First-principles data

mBEEF predicts that ScNi2 [Fd-3m] has a near-Fermi-level density of states (DOS, window half-width ≈ 0.2 eV) of 0.666 states/eV per atom.
r2SCAN-L predicts that Nb2CrMn [Fm-3m] (on the lattice of Nb2CrRu) has a near-Fermi-level density of states (DOS, window half-width ≈ 0.2 eV) of 0.640 states/eV per atom, a spin polarisation of the electronic states near the Fermi level of -43.28 % and a largest local spin magnetic moment μ_spin of 0.696 μ_B.
DFT-r2SCAN predicts that CaRh2GaGe [I4mm] has a near-Fermi-level density of states (DOS, window half-width ≈ 0.2 eV) of 0.393 states/eV per atom, a polarization-averaged intraband plasma energy of 4.480 eV, an in-plane Drude plasma frequency of 4.005 eV, a bare c-axis plasma frequency ωp,c of 5.305 eV, a ρ × λ (directional average) of 15.03 10⁻¹⁶ Ω m² and a ρλ figure of merit for basal-plane transport of 17.53 10⁻¹⁶ Ω m².
evGW0@r2SCAN predicts that MgCdS2 [R3m] (+1% [0001] uniaxial strain, lateral dimensions fixed) has a calculated minimum direct band gap of 3.427 eV.
DFT-r2SCAN gives rock-salt LaS an atomic volume of 26 Å³ per atom. Experiment gives it a volume of 24.24 Å³/atom (diffraction).
PET-OMAD-S (machine-learned potential) predicts that Ba2MgTeO6 [Fm-3m] has an atomic volume of 14 Å³ per atom.
DFT-PBEsol gives RbCl2F [P4/mmm] (-0.5% uniaxial strain along [100]) a strain-induced change in total energy of 0.050 meV per atom and a uniaxial stress (+ tensile, − compressive) of -0.120 GPa.
PET-MAD-S 1.6 (machine-learned potential) gives RbSnInBr4Cl2 [C2] (remark: doubtful: the cell and its end members may not have kept one structure) an E_mix (ref. RbSnInCl6 and RbSnInBr6, both P312) of -2.218 meV per atom.
SevenNet-l3i5 (machine-learned potential) predicts that Rb2AsOF5 [I4mm] has an atomic volume of 19 Å³ per atom.
DFT-HSE06 predicts that Ga3AlN3P [P3m1] (remark: without LO-TO splitting) has an ω_max(Γ) of 737 cm⁻¹.
HSE06+D3(BJ) gives MoTaS2Se2 [P-6m2] a near-Fermi-level density of states (DOS, window half-width ≈ 0.2 eV) of 0.347 states/eV per atom.
SevenNet-0 (machine-learned potential) predicts that Fe2AlGa3 [C2] (remark: doubtful: it relaxed to a cell whose proportions differ from the given one's by over 8%) has a shear sound speed (polycrystalline) of 2.059 km s⁻¹ and a θD from the mean sound velocity of 293.1 K.